When Si<sub>7</sub>C (C2/m, No. 12) (under biaxial strain of +2.25% in the (001) plane) is calculated with DFT (PBEsol), the mean density of states in a window of roughly ±0.4 eV centred on E<sub>F</sub> is 0.104 states/eV per atom, the elastic strain energy is 11.76 meV/atom and the average in-plane normal stress (+ tensile, − compressive) is 4.738 GPa.
When TlReS<sub>4</sub> (I4<sub>1</sub>/amd, No. 141) (external pressure of 3 GPa) is calculated with WC (remark: doubtful), the m<sub>e</sub>* is 0.58 m_e.
When AlP (P-6m2, No. 187) is calculated with SevenNet-l3i5 (machine-learned potential), the average volume per atom is 16.7 Å3/atom.
We ran PW91 on NiAs-type NiTe and found that its average volume per atom is 18.5 Å3/atom. In experiments on it, the volume is 18.45 Å³/atom (diffraction).
When Ti4VCrC4 (C2/m) (-2.4% biaxial strain in the (001) plane) is calculated with DFT-LDA, the a-axis lattice constant is 14.25 angstrom, the b is 2.893 angstrom, the unit-cell edge length c is 5.004 angstrom, the mass density is 5.551 g/cc, the mean nearest-neighbour distance is 2.025 angstrom and the distance from carbon to the closest atom in its first coordination shell is 2.021 angstrom.
We ran DFT (PBE) on Cd<sub>2</sub>Hg<sub>2</sub>S<sub>3</sub>Se (P3m1, No. 156) and found that its average volume per atom is 27.4 Å3/atom.
We ran hybrid DFT (HSE06) on PbCd<sub>2</sub>Te<sub>3</sub> (P3m1, No. 156) and found that its calculated direct gap E<sub>g</sub>,dir is 1.865 eV.
When CoMn2SnO6 (R3) is calculated with r2SCAN+rVV10, the mean density of states in a window of roughly ±0.2 eV centred on E<sub>F</sub> is 0.413 states/eV per atom, the DOS spin polarization near E<sub>F</sub> is 100 % and the largest single-site spin moment (m<sub>max</sub>) is 4.195 μ_B.